| formula | space group | case | experiment | functional | result |
|---|---|---|---|---|---|
| In2Cu2SeSTe2 | No. 5 | - | - | r2SCAN+D3(BJ)-ATM | volume 26 Å³ per atom |
| L12 Ir3Ti | No. 221 | - | - | HSEsol | calculated band gap 0.0 eV |
| Mg-Zr-Ir-Co compound MgZrIrCo | No. 216 | biaxially strained by -1.5% in the (110) plane | - | TPSS | density of states within about 0.2 eV of the Fermi level 0.321 states/eV per atom; mean Fermi velocity 3.355 10⁵ m/s |
| Ti2SSe2Te | No. 156 | - | - | HSE06 hybrid DFT | calculated band gap 0.0 eV |
| Y-Pt-Pd compound Y4Pt3Pd | No. 123 | - | - | DFT (PBEsol) | bulk modulus 117 GPa |
| Si2CGe | No. 186 | biaxially strained by -0.75% in the (0001) plane | - | r2SCAN meta-GGA | density of states within about 0.2 eV of the Fermi level 0.156 states/eV per atom; energy relative to the unstrained cell 1.306 meV/atom; mean in-plane stress, positive in tension -1.767 GPa |
| dipotassium oxide | No. 62 | - | - | PET-MAD-S 1.6 (machine-learned potential) | lowest optical phonon at the zone centre (negative if imaginary) 68.34 cm⁻¹; mean lattice thermal conductivity at 300 K 1.141 W/(m K); mean lattice thermal conductivity at 300 K with a single isotope of each element 1.141 W/(m K) |
| Ag2ZnSiS4 | Pc | - | optical gap = 3.28 eV (at an unstated temperature, by diffuse reflectance spectroscopy) | AK13 | calculated band gap 3.2 eV |
| LaFI2 | No. 194 | - | - | CAM-B3LYP | calculated band gap 6.7 eV |
| BaHSCl | No. 186 | - | - | PET-OMat-S (machine-learned potential) | volume 28 Å³ per atom |
| beryllium zinc tin arsenide (BeZnSn2As4) | No. 121 | - | - | r2SCAN meta-GGA | mean electron mass 0.13 electron masses |
| TaTiWMo | F-43m | - | - | DFT (PBEsol) | elastic Debye temperature 282.8 K |